{"formula": "CoO₆Sr₂Ti", "sg": "P4/mmm", "case": "+3% uniaxial strain parallel to [001]", "xc": "CHGNet 0.3.0 (machine-learned potential)", "volume per atom [Å^3/atom]": 12}
{"formula": "ordered NbSe₀.₂₅Te₁.₇₅", "sg": "Pm", "xc": "LDA", "remark": "doubtful: it includes the strain energy of another functional's geometry", "E_form [eV per atom]": -0.5}
{"formula": "beta-molybdenum digermanide", "sg": "I4/mmm", "case": "biaxially strained by +0.5% in the (001) plane", "xc": "PBEsol", "frequency of the lowest Γ-point optical mode (negative values denote imaginary frequencies) [cm⁻¹]": 190.4}
{"formula": "CuNi", "sg": "P4/nmm", "xc": "r2SCAN", "total magnetic moment per atom [μB/atom]": 0.3}
{"formula": "HfMo3N4", "sg": "P-3m1", "case": "-4.5% biaxial strain in the (0001) plane", "xc": "PBEsol", "average DOS within approximately ±0.2 eV of the Fermi level [states/eV per atom]": 0.338, "energy relative to the unstrained structure [meV per atom]": 92.91, "⟨σ∥⟩ (tension positive) [GPa]": -35.07}
{"formula": "Cl₆Cs₂GaTl", "sg": "Fm3̄m", "xc": "PBE", "volume per atom [Å^3/atom]": 33}
{"formula": "Ta2WMoSe8", "sg": "Pmm2", "case": "+3.6% biaxial strain in the (010) plane", "xc": "PBE+D3(BJ)", "energy relative to the unstrained structure [meV per atom]": 30.11, "⟨σ∥⟩ (tension positive) [GPa]": 6.417}
{"formula": "Ag₃Sn", "sg": "Pm3̄m", "xc": "PET-MAD-S 1.6 (machine-learned potential)", "Hill-averaged shear modulus GH [GPa]": 16.75, "Hill-averaged Young's modulus [GPa]": 46.59, "elastic stiffness constant C11 [GPa]": 87.37, "elastic stiffness constant C12 [GPa]": 63.19, "elastic stiffness constant C44 [GPa]": 20.83, "lab value": "Ag3Sn (Pmmn): Young's modulus = 78.9 GPa (nanoindentation)"}
{"formula": "alpha-ZrSi", "sg": "Pnma", "xc": "PBEsol", "average DOS within approximately ±0.2 eV of the Fermi level [states/eV per atom]": 0.239}
{"formula": "GeSSe", "case": "sheet", "xc": "HSE06", "E_vac − E_VBM [eV]": 6.1}
{"formula": "zinc monoselenide (ZnSe)", "sg": "P4/nmm", "case": "biaxially strained by +3% in the (001) plane", "xc": "PBE+D3(BJ)", "volume per atom [Å^3/atom]": 22, "lab value": "unstrained ZnSe (F-43m): volume = 22.76 Å³/atom (diffraction)"}
{"formula": "caesium bromide (CsBr)", "sg": "Pm3̄m", "case": "constrained to the CsI lattice", "xc": "optB88-vdW", "average electron effective mass [m0]": 0.34}
{"formula": "CoNi₃Si₄", "sg": "Pm", "case": "biaxially strained by +4.5% in the (010) plane", "xc": "rSCAN", "calculated energy gap [eV]": 0.0}
{"formula": "In2GaAlO4", "sg": "P-31m", "case": "-0.5% biaxial strain in the (0001) plane", "xc": "PBE", "volume per atom [Å^3/atom]": 13}
{"formula": "AgRb₅Te₃", "sg": "P6̄2m", "case": "under 2 GPa pressure", "xc": "PBEsol", "direction-averaged hole mass mh (harmonic mean) [m0]": 1.345}
{"formula": "cubic perovskite caesium calcium fluoride", "xc": "LDA", "frequency of the lowest Γ-point optical mode (negative values denote imaginary frequencies) [cm⁻¹]": 97.14, "ε∞ (isotropic average)": 2.486, "n∞ (orientational average)": 1.577, "refractive index difference ne − no": 0.000}